Simulation summary

Ho3Ni2Si3 in Cmcm, No. 63 by r²SCAN => volume per atom 17.8 Å³/atom
MnTiO3 in R3c by r2SCAN+U => volume per atom 10.8 Å³/atom; vs observed: MnTiO3 (R-3): volume = 10.89 Å³/atom (diffraction)
CaAl2Se2S2 in Cccm, No. 66 by r²SCAN => volume per atom 23.7 Å³/atom
KSbS2 in C2/c, No. 15 by r2SCAN+rVV10 => volume per atom 28.6 Å³/atom
Sr2P4O12·6H2O in P-1 by r2SCAN+rVV10 => volume per atom 10.2 Å³/atom; vs observed: volume = 10.60 Å³/atom (diffraction)
SrCa2N2 in P-3m1, No. 164 by r2SCAN+rVV10 => volume per atom 18.2 Å³/atom
Ag2CdSiSe3S in P1, No. 1 by r²SCAN => volume per atom 24.7 Å³/atom
SiO2 in Cm, No. 8 by r²SCAN => volume per atom 18.8 Å³/atom; vs observed: volume = 18.43 Å³/atom (298 K, diffraction)
CuMg2InS4 in Pmn21, No. 31 by r2SCAN+rVV10 => volume per atom 21.8 Å³/atom
La8GeAs5 in I-4 by r2SCAN+rVV10 => volume per atom 27.8 Å³/atom
MgAu2SnS4 in P-42m, No. 111 by r²SCAN => volume per atom 23.4 Å³/atom
ordered Mg0.5Hg0.5F2 in P21/c, No. 14 by r2SCAN+rVV10 => volume per atom 12.3 Å³/atom
KNi2S2 in I4/mmm, No. 139 by r²SCAN => volume per atom 18.1 Å³/atom; vs observed: volume = 18.44 Å³/atom (diffraction)
Ba(OCN)I in Pnma, No. 62 by r²SCAN => volume per atom 23.9 Å³/atom; vs observed: volume = 23.53 Å³/atom (298 K, diffraction)
niggliite (PtSn) by r²SCAN => volume per atom 20.3 Å³/atom; vs observed: volume = 19.78 Å³/atom (diffraction)
Sb4Te3 in R-3m, No. 166 by r2SCAN+rVV10 => volume per atom 32.2 Å³/atom; vs observed: volume = 31.50 Å³/atom (293 K, diffraction)